Q: What does PBE give for Ba4PbZr5O15 (Cmmm)?
A: The lowest optical phonon at the zone centre (negative if imaginary) is -91.87 cm⁻¹.

Task: estimate the PBE+U result for FeCd2AsO6 (Cmc21).
Answer: formation energy -1.5 eV per atom

Task: estimate the MACE-MPA-0 (machine-learned potential) result for TaY3O7 (Cmcm).
Answer: volume 14 Å³ per atom
In experiments on TaY3O7 (C2221), the volume is 13.17 Å³/atom (diffraction).

Task: estimate the r2SCAN+rVV10 result for GaInSc2O6 (R3) (remark: doubtful).
Answer: hole mass (harmonic mean over directions) 2.219 m_e

Q: What does SevenNet-0 (machine-learned potential) give for CaAgAs (P63/mmc) (on the lattice of CaAuAs)?
A: The bulk modulus is 49 GPa.

Task: estimate the r2SCAN+D3(BJ) result for InBAs2 (R3).
Answer: theoretical band gap 0.0 eV

Task: estimate the PBEsol result for MoTi3Si2C6 (C2) (+1% biaxial strain in the (001) plane).
Answer: theoretical band gap 0.0 eV

Task: estimate the PBEsol result for Ta2WC3 (C2/m).
Answer: formation energy -0.4 eV per atom

Task: estimate the PBEsol result for V2SnMgO8 (Amm2).
Answer: theoretical smallest direct gap 0.790 eV

Q: What does SevenNet-l3i5 (machine-learned potential) give for HgMgSeTe (Pmm2)?
A: The volume is 32 Å³ per atom.

Task: estimate the PET-OMat-S (machine-learned potential) result for SnSi4C5 (R3m) (-1% biaxial strain in the (10-10) plane).
Answer: volume 11 Å³ per atom

Task: estimate the r2SCAN result for Ga3InAs4 (Amm2).
Answer: formation energy -0.4 eV per atom